## YScAl2N4 (space group R-3m, rhombohedral), S substituting for N (next to 3 Al and 3 Y), 1 of 16 replaced
DFT-PBE results
calculated largest eigenvalue gap in the neighborhood of the Fermi level: 0.420 eV
calculated energy of the lowest unoccupied state relative to the highest occupied state: 0.000 eV

## GaAl6As7 (space group Cm, monoclinic), Pb substituting for Al (site 5 of 6), 1 of 18 replaced
DFT-HSE06 results
calculated largest eigenvalue gap in the neighborhood of the Fermi level: 0.833 eV
calculated energy of the lowest unoccupied state relative to the highest occupied state: 0.000 eV
highest spin moment of any atom: 0.105 μB

## cubic gallium nitride, neutral interstitial H atom, cell size N_atoms = 32
DFT (LDA) results
calculated largest eigenvalue gap in the neighborhood of the Fermi level: 1.707 eV
calculated energy of the lowest unoccupied state relative to the highest occupied state: 0.000 eV
measured: undoped GaN (cubic, F-43m): band gap 3.3 eV

## KYS2 (space group R-3m, rhombohedral), As substituting for S, 25% As substitution
SCAN results
remark: doubtful: the moment doesn't fit the electron count, so bands are partly filled on this k-mesh
calculated largest eigenvalue gap in the neighborhood of the Fermi level: 0.232 eV
calculated energy of the lowest unoccupied state relative to the highest occupied state: 0.000 eV
measured: KYS2 (R-3m): optical gap 4.01 eV (at room temperature, from photoluminescence excitation spectra, on an Eu-doped single crystal)

## Mg3NiF8 (space group P2/m, monoclinic)
WC results
calculated largest eigenvalue gap in the neighborhood of the Fermi level: 1.944 eV
calculated energy of the lowest unoccupied state relative to the highest occupied state: 1.559 eV

## GaAlO3 (space group R3, rhombohedral)
HSE06@PBE results
calculated largest eigenvalue gap in the neighborhood of the Fermi level: 5.700 eV
calculated energy of the lowest unoccupied state relative to the highest occupied state: 5.700 eV
measured: GaAlO3 (alloy, R-3c): band gap 6.45 eV (film, XPS energy-loss onset)

## BaPbF6 (barium hexafluoroplumbate) (space group R-3m, rhombohedral), neutral F-site vacancy, +1.6% biaxial strain in the (0001) plane, 24-atom supercell
DFT-PBEsol results
calculated largest eigenvalue gap in the neighborhood of the Fermi level: 2.843 eV
calculated energy of the lowest unoccupied state relative to the highest occupied state: 0.195 eV

## HfOS (hafnium oxysulfide) (space group P213, cubic)
HSE06@PBE results
calculated largest eigenvalue gap in the neighborhood of the Fermi level: 4.065 eV
calculated energy of the lowest unoccupied state relative to the highest occupied state: 4.065 eV

## rh-indium oxide, Ga substituting for In, 1 of 12 replaced
HSE06@PBE results
calculated largest eigenvalue gap in the neighborhood of the Fermi level: 2.442 eV
calculated energy of the lowest unoccupied state relative to the highest occupied state: 2.442 eV
measured: undoped In2O3 (corundum type, R-3c): band gap 3.0 eV (approximate)

## WMo3S4Se4 (space group P3m1, trigonal), neutral Se-on-S antisite defect (site 2 of 4), cell size N_atoms = 36
DFT-r2SCAN results
calculated largest eigenvalue gap in the neighborhood of the Fermi level: 0.595 eV
calculated energy of the lowest unoccupied state relative to the highest occupied state: 0.595 eV

## AlSc4N5 (space group R-3m, rhombohedral), neutral Al-site vacancy, cell size N_atoms = 40
HSE03 results
remark: doubtful: the moment doesn't fit the electron count, so bands are partly filled on this k-mesh
calculated largest eigenvalue gap in the neighborhood of the Fermi level: 0.663 eV
calculated energy of the lowest unoccupied state relative to the highest occupied state: 0.000 eV
total spin moment m_s of the cell: 2.254 μB
highest spin moment of any atom: 0.322 μB

## Mo4Se3S5 (space group Cm, monoclinic), neutral Se-on-Mo antisite defect (site 1 of 4), cell size N_atoms = 24
GFN1-xTB (tight binding) results
remark: doubtful: it relaxed to a cell whose proportions differ from the given one's by over 8%
calculated largest eigenvalue gap in the neighborhood of the Fermi level: 0.277 eV
calculated energy of the lowest unoccupied state relative to the highest occupied state: 0.201 eV

## Al4As3Sb (space group P3m1)
DFT-PBE results
calculated largest eigenvalue gap in the neighborhood of the Fermi level: 0.646 eV
calculated energy of the lowest unoccupied state relative to the highest occupied state: 0.646 eV

## In4PAs3 (space group Amm2, orthorhombic)
DFT-r2SCAN results
calculated largest eigenvalue gap in the neighborhood of the Fermi level: 0.321 eV
calculated energy of the lowest unoccupied state relative to the highest occupied state: 0.321 eV

## ScAl3O6 (space group R3, rhombohedral)
mBJ results
calculated largest eigenvalue gap in the neighborhood of the Fermi level: 6.356 eV
calculated energy of the lowest unoccupied state relative to the highest occupied state: 6.356 eV

## Al2SeS (space group R3m, rhombohedral), neutral Se-on-S antisite defect, cell size N_atoms = 28
HSE06@PBE results
calculated largest eigenvalue gap in the neighborhood of the Fermi level: 1.936 eV
calculated energy of the lowest unoccupied state relative to the highest occupied state: 1.936 eV

## In2AlGaP3As (space group Amm2, orthorhombic), neutral Al-on-In antisite defect, cell size N_atoms = 32
DFT-HSE06 results
calculated largest eigenvalue gap in the neighborhood of the Fermi level: 1.622 eV
calculated energy of the lowest unoccupied state relative to the highest occupied state: 1.622 eV

## GaAlPAs (space group Pmm2), Zn substituting for Al, 1 in 8
SCAN results
calculated largest eigenvalue gap in the neighborhood of the Fermi level: 1.430 eV
calculated energy of the lowest unoccupied state relative to the highest occupied state: 0.000 eV

## 6H-silicon carbide, neutral Si-on-C antisite defect (site 2 of 3), cell size N_atoms = 48
DFT (LDA) results
calculated largest eigenvalue gap in the neighborhood of the Fermi level: 0.394 eV
calculated energy of the lowest unoccupied state relative to the highest occupied state: 0.394 eV
measured: undoped SiC (6H, P63mc): band gap 3.03 eV (300 K)

## WMoS4 (space group P-3m1, trigonal)
optB88-vdW results
calculated largest eigenvalue gap in the neighborhood of the Fermi level: 0.799 eV
calculated energy of the lowest unoccupied state relative to the highest occupied state: 0.799 eV
measured: WMoS4 (alloy, P63/mmc): band gap 1.4 eV (photoluminescence at ambient conditions)

## HfZrSiGeO8 (space group I-4m2, tetragonal)
HSE06@PBE results
calculated largest eigenvalue gap in the neighborhood of the Fermi level: 6.855 eV
calculated energy of the lowest unoccupied state relative to the highest occupied state: 6.855 eV

## Ag2InGaS4 (space group I-4), neutral In vacancy, 32-atom cell
revPBE results
calculated largest eigenvalue gap in the neighborhood of the Fermi level: 0.879 eV
calculated energy of the lowest unoccupied state relative to the highest occupied state: 0.000 eV

## NaZnAs (space group P4/nmm, tetragonal), Cu substituting for Zn, 1 of 8 replaced
DFT-r2SCAN results
calculated largest eigenvalue gap in the neighborhood of the Fermi level: 0.901 eV
calculated energy of the lowest unoccupied state relative to the highest occupied state: 0.000 eV

## K2MoO4 (space group Fd-3m)
HSE06@PBE results
calculated largest eigenvalue gap in the neighborhood of the Fermi level: 6.434 eV
calculated energy of the lowest unoccupied state relative to the highest occupied state: 6.434 eV